First-principles data

HSE06 predicts that a neutral tin vacancy defect (VSn) in Mg5Sn2 [C2/c, No. 15] (supercell of 28 atoms) has a density of states N(E) averaged over approximately EF ± 0.4 eV of 0.322 states/eV per atom.
PBEsol gives CoPd [P-3m1] a net magnetization of 1.0 Bohr magnetons per atom. Experiment gives CoPd (alloy, Fm-3m) a saturation moment per atom of 1.165 μB (magnetic induction).
MACE-MPA-0 (machine-learned potential) predicts that a neutral cobalt antisite on the iron site (CoFe) (next to 2 Co and 6 Fe) in CoFe8 [I4/mmm, No. 139] (Fe-rich limit, 27-atom supercell) has an energy of formation of 0.1 eV.
HSE06 gives the (100) facet of Ru4ScSn3 [I4/mmm, No. 139] (9.0 Å thin film) (remark: doubtful: it includes the strain energy of another functional's geometry) a surface energy γ of 1.8 J/m2.
r2SCAN gives the (101) facet of CCo4Fe2Ge2 [I4/mmm, No. 139] (12.4 Å thin film) a net magnetization of 0.9 Bohr magnetons per atom.
MS0 gives a neutral gold vacancy defect (VAu) in AgAu2Cu2Pd2 [C2/m, No. 12] (28-atom supercell, elemental reference states) (remark: doubtful: it includes the strain energy of another functional's geometry) an energy of formation of 1.6 eV.
r2SCAN gives the (101) facet of Al4Mg5Zn4 [I4/m, No. 87] (3.8 Å thin film) a surface energy γ of 1.0 J/m2.
r2SCAN gives the (001) surface of RbKS [Pnma] (9.4 Å film) an ionization potential of 3.0 eV.
HISS gives the (11-20) facet of Co2Fe3Ni [P3m1, No. 156] (4.9 Å thin film) (remark: not the ground state; doubtful: the cells may be in different spin or electronic states, so their differences needn't come from the stated change) a density of states N(E) averaged over approximately EF ± 0.2 eV of 0.134 states/eV per atom and a spin polarisation in the vicinity of the Fermi level of 61.36 %.
HISS predicts that a sheet of GdTe3 has a workfunction of 5.1 eV.
rev-vdW-DF2 predicts that a sheet of PbSnTe2 [Amm2, No. 38] (3L) has an average electron effective mass of 0.10 m_e.
r²SCAN+rVV10 gives C3Si2Ti [P3m1, No. 156] a volume per atom of 11 Å^3/atom.